* trigonal Cd5HgS2Te4 (P3m1): GGA-PBEsol C44 11.61 GPa, νH 0.363, polycrystalline longitudinal sound velocity 3.251 km/s, polycrystalline transverse sound velocity 1.508 km/s, θD^el 161.1 K
* Na2PtI6 (R-3): rVV10 volume per atom 35 Å^3/atom
* monoclinic Hf3S6SeTaTe (Cm): optB88-vdW electronic DOS in a window of about ±0.4 eV centered on the Fermi energy 0.353 states/eV per atom, energy of mixing ΔE_mix (reference states: Hf3TaS6Se2 and Hf3TaS6Te2, both in space group C2/m) 2.394 meV/atom
* rhombohedral AgBa2P (R3m): LDA θD^el 170.7 K
* NiCu2 (I4/mmm), -2.4% uniaxial strain along [110]: MEAM (force field) strain energy 1.958 meV/atom, uniaxial stress (tension positive) -2.216 GPa
* orthorhombic ordered Zn0.2Cd0.8S0.2Se0.8 (Imm2), +3% shear strain between [100] and [010]: GW (G0W0 from r²SCAN) theoretical E_gap 1.6 eV
* orthorhombic iodine monofluoride (Cmcm): rVV10 (remark: doubtful: it relaxed to a cell whose proportions differ from the given one's by over 8%) volume per atom 27 Å^3/atom
* SrCu3O4 (Cmmm): r²SCAN volume per atom 13 Å^3/atom
* orthorhombic As3In5O2S (Pmm2), -1.6% uniaxial strain along [100]: r²SCAN (remark: without LO-TO splitting) highest Γ-point phonon frequency 511 1/cm
* tetragonal Al3Cu3NbW (P4mm): BEEF-vdW electronic DOS in a window of about ±0.2 eV centered on the Fermi energy 0.656 states/eV per atom
* V4FeW3 (Im-3m), +1.8% shear strain between [110] and [001]: r²SCAN lowest zone-center optical phonon frequency (negative if imaginary) 139.9 1/cm
* Sr6SnO8 (Fm-3m): GGA-PBEsol C44 50.38 GPa, νH 0.252, polycrystalline longitudinal sound velocity 5.715 km/s, polycrystalline transverse sound velocity 3.291 km/s, θD^el 422.8 K
* orthorhombic Nb5Ni (Cmmm): GGA-PBEsol volume per atom 16 Å^3/atom; vs experimental value: Nb5Ni (Fd-3m): volume = 16.44 Å³/atom (diffraction)
* rhombohedral Mg3O8Sb2 (R-3m): GGA-PBEsol ΔEf -1.9 eV per atom
* rhombohedral ClH6IO2 (R3m): SevenNet-l3i5+D3(BJ) (machine-learned potential) C44 6.03 GPa, maximum phonon frequency at Γ (simulation cell) 2925 1/cm, energy of mixing ΔE_mix (reference states: H3OI and H3OCl, both in space group R3m) 10.06 meV/atom, νH 0.303
* tetragonal MgNi2Zr (P4/mmm): GAM lowest zone-center optical phonon frequency (negative if imaginary) 141.9 1/cm
* monoclinic ordered PbSe0.8Te0.2 (C2/m), +1.5% uniaxial strain along [001]: HSE cell parameter a 14.62 Å, lattice constant b 4.390 Å, unit-cell parameter c 10.98 Å, mass per unit volume 8.048 g/cm3, avg. NN distance rNN 3.083 Å, distance from tellurium to the closest atom in its first coordination shell 3.201 Å
* tetragonal iron disilicide: rev-vdW-DF2 electronic DOS in a window of about ±0.2 eV centered on the Fermi energy 0.413 states/eV per atom, mean Fermi speed 2.398 10⁵ m/s
* CaPdAgZn (R3m): GGA-PBEsol C13 28.39 GPa, C33 58.43 GPa, C44 20.15 GPa, intraband plasma frequency ωp (isotropic average) 6.254 eV, ab-plane unscreened plasma frequency 6.847 eV, free-carrier plasma energy in the c direction 4.858 eV
* orthorhombic ordered RbLiTe0.5Se0.5 (Imma), +2% uniaxial strain along [001]: r²SCAN+D4+SOC volume per atom 30 Å^3/atom
* trigonal Ta3TiW2 (P3m1): r²SCAN mass per unit volume 15.64 g/cm3, avg. NN distance rNN 2.773 Å, cell parameter a 4.578 Å, unit-cell parameter c 5.607 Å, average of the 8 shortest interatomic distances from the Ti site 2.814 Å
* monoclinic CoNiZr2 (P21/m), at 4 GPa: HISS volume per atom 16 Å^3/atom
* Mg3Cd (Pm-3m): GGA-PBEsol (remark: doubtful) mean Fermi speed 10.39 10⁵ m/s
* triclinic GeHg3O4 (P1): LDA (remark: without LO-TO splitting) highest Γ-point phonon frequency 774 1/cm
* tetragonal Al2N3Sc (I-4m2): GGA-PBEsol birefringence (ne − no) 0.033
* orthorhombic ordered In0.75Al0.25As0.5Sb0.5 (Pmm2), +2% uniaxial strain along [010]: LDA volume per atom 29 Å^3/atom
* orthorhombic Al2NbRh4Ti (Pmm2): GAM ΔEf -0.6 eV per atom
* rhombohedral Cd2S4Se3Zn5 (R3m): GGA-PBEsol C13 42.67 GPa, C33 126.1 GPa, C44 20.68 GPa, νH 0.331, polycrystalline longitudinal sound velocity 4.489 km/s, polycrystalline transverse sound velocity 2.259 km/s
* tetragonal Cr2F2OSr2Te2 (I4/mmm), at 12 GPa: PET-OMat-S (machine-learned potential) volume per atom 17 Å^3/atom
* α-nitrogen (Pa-3): rVV10 (remark: without LO-TO splitting) highest Γ-point phonon frequency 2320 1/cm; vs experimental value: highest zone-centre phonon = 2328 cm⁻¹ (Raman)
* rhombohedral CaNa4Sb2 (R-3m): r²SCAN ΔEf -0.7 eV per atom
* trigonal ordered Sr0.5Ca0.5CuGa (P-3m1): MACE-MPA-0 (machine-learned potential) volume per atom 22 Å^3/atom